[r2SCAN] Li6Ir2Ga3 in R-3m: E_f = -0.41 eV/atom
[r²SCAN+rVV10] Na2RaCdAs2 in Pmc2_1: shear modulus = 14 GPa, Young modulus = 37 GPa
[r2SCAN] caesium dichloroiodide (CsICl2) in Pa-3: shear modulus = 2 GPa, Young modulus = 6 GPa
[r2SCAN] CaGa2Ge2 in I4/mmm: cell volume per atom = 21.2 Å3/atom
[HSE06] Li3TaS4 in I-43m: cell volume per atom = 19.5 Å3/atom
[r2SCAN] KTlMnO4 in P-3m1: E_f = -1.52 eV/atom
[r2SCAN] UNiC2 in Amm2: cell volume per atom = 12.4 Å3/atom
[r2SCAN] BeSiP2 in Pna2_1: density = 2.46 g/cm^3, energy relative to the most stable decomposition products = 13 meV per atom, cohesive energy per atom = 4.25 eV/atom
[r2SCAN] 4H-BaCrO3 in P63/mmc: largest local moment = 1.75 μB, spontaneous magnetization = 0.36 T, absolute value of the spin polarization at E_F = 100 %, ferromagnetic stabilization energy relative to the lowest competing magnetic order = 4 meV per magnetic atom
[r2SCAN] Hf2Ti7C6 in R-3: net spin moment = 0.00 μB/atom
[r2SCAN] Zr5Te3 in P6_3/mcm: density = 7.73 g/cm^3, energy relative to the most stable decomposition products = 168 meV per atom, cohesive energy per atom = 5.06 eV/atom, electronic density of states at the Fermi level N(E_F) = 0.50 per eV per atom
[r²SCAN+U] LiVF6 in R-3: bulk modulus B_0 = 16 GPa
[r2SCAN] C14 Laves phase TiFe2 in P6_3/mmc: largest local moment = 2.56 μB, spontaneous magnetization = 1.00 T, absolute value of the spin polarization at E_F = 11 % [experiment: ordered moment = 1.4 μB (for Fe, the largest, on the 6h site, at 4 K)]
[r2SCAN] Sr2FeIrO6 in P4/mmm: cell volume per atom = 12.0 Å3/atom
[HSE06] MnRuO3 in R-3: largest local moment = 4.04 μB, spontaneous magnetization = 0.64 T, ferromagnetic stabilization energy relative to the lowest competing magnetic order = 15 meV per magnetic atom
[a learned potential, on a structure that the potential relaxed and DFT didn't] Li7MgB2N5 in P3m1: MLIP-relaxed volume (no DFT relaxation) = 9.38 Å3/atom, ΔE_f with both energy and relaxation from an ML potential instead of DFT = -0.812 eV/atom, MLIP energy above competing phases (MLIP-relaxed structure, no DFT relaxation) = 89 meV per atom
[PBE] PrCo5P3 in Cmcm: bulk modulus B_0 = 187 GPa
[an optimally tuned hybrid (PBE-based, with a spin-orbit correction)] Te2SO7 in Pmn2_1: offset of the lowest direct gap above the band gap, calculated with the optimally tuned hybrid = 0.06 eV
[r²SCAN+rVV10] BaSi3P2S4 in C2: density = 3.01 g/cm^3, energy relative to the most stable decomposition products = 38 meV per atom, cohesive energy per atom = 4.54 eV/atom
[PBE] perovskite NdTaON2: E_f = -1.85 eV/atom
[HSE06] BaNiO3-type barium zirconium selenide: theoretical electronic band gap = 0.00 eV
[r²SCAN+U] Li7Fe6O12F in R-3: density = 4.28 g/cm^3
[r2SCAN] CaB2O4 in C2/c: theoretical smallest direct gap = 6.15 eV
[PBE] Tb2ReOs3 in P6_3/mmc: E_f = -0.26 eV/atom
[r2SCAN] Hf2MnFe4Ir in Fd-3m: density = 11.81 g/cm^3, energy relative to the most stable decomposition products = 203 meV per atom, cohesive energy per atom = 5.38 eV/atom, electronic density of states at the Fermi level N(E_F) = 0.99 per eV per atom
[r2SCAN] Ti4H5 in P-43m: density = 3.99 g/cm^3, energy relative to the most stable decomposition products = 32 meV per atom, cohesive energy per atom = 3.81 eV/atom, electronic density of states at the Fermi level N(E_F) = 0.56 per eV per atom
[PBE] α-CdSO4 in Pmn21: E_f = -1.34 eV/atom [experiment: formation enthalpy = -935 kJ/mol (298 K)]
[PBE] HfOTe in P4/nmm: cell volume per atom = 21.6 Å3/atom
[PBE] LaW2Os2B4 in P-4: E_f = -0.28 eV/atom
[HSE06] Pb2GaSbO6 in Fm-3m: theoretical smallest direct gap = 2.76 eV
[r2SCAN] Li2Ge2O5 in Ccc2: theoretical smallest direct gap = 4.27 eV
[r2SCAN] BaSrS2 in R-3m: net spin moment = 0.00 μB/atom